First-principles data

At the HSE06 level, Ga3WHf2 [R-3m] (remark: without LO-TO splitting) shows a highest Γ-point phonon frequency of 323 cm⁻¹.
At the r2SCAN+rVV10 level, A15 Nb3Si [Pm-3n] shows an average volume per atom of 16.5 Å³ per atom. In the lab, Nb3Si (Pm-3m) shows a volume of 18.79 Å³/atom (diffraction).
At the r2SCAN level, Mg3CdSTe3 [R3m] shows a calculated band gap of 2.15 eV.
According to HSE06, GaTa2B [R3m] (using the Ta2GaC cell parameters) has an electronic density of states near the Fermi level (within about 0.2 eV) of 0.232 states/eV per atom and a ⟨vF⟩ of 6.185 10⁵ m/s.
According to BEEF-vdW, In3ZnPTe3Se [P1] has an average volume per atom of 32.3 Å³ per atom.
According to PET-MAD-S 1.6 (machine-learned potential), Cu3La4Ge [Pmm2] (+1.6% (001) biaxial strain) has an average volume per atom of 25.5 Å³ per atom.
According to vdW-DF3-opt2, AlGaIn3N5 [Cm] (under 4 GPa) has a calculated band gap of 0.49 eV.
According to PBEsol, GaSrBS4 [P4/nbm] has a heat of formation of -1.08 eV per atom.
At the r2SCAN level, BaBe2As2 [I4/mmm] (on the lattice of BaBe2P2) shows an avg. NN distance rNN of 2.482 Å and a ⟨dNN⟩ (As site, 4-fold coordination) of 2.285 Å.
According to PBEsol, YLaRbKTe4 [P2/m] (-1.6% (001) biaxial strain) has a softest optical mode frequency at q = 0 (negative if unstable) of 44.48 cm⁻¹.
At the PET-OMat-S (machine-learned potential) level, CsRbLi2Se2 [P4mm] shows an average volume per atom of 28.8 Å³ per atom.
At the Stillinger-Weber (force field) level, ordered HgSe0.75Te0.25 [R3m] (+2.4% (11-20) biaxial strain) shows an average volume per atom of 30.1 Å³ per atom.
According to EAM (force field), Pt4W [I4/m] has an average volume per atom of 15.7 Å³ per atom.
According to HSE06, orthorhombic TaLaO4 (+2% [010] uniaxial strain, lateral dimensions fixed) has a calculated Eg^dir of 5.181 eV.
According to GW (G₀W₀@r2SCAN), BaGeAs2O8 [C2/m] has a calculated Eg^dir of 6.129 eV.
According to r2SCAN+D3(BJ), ZrHfSe2Te2 [C2/m] has an average volume per atom of 28.6 Å³ per atom.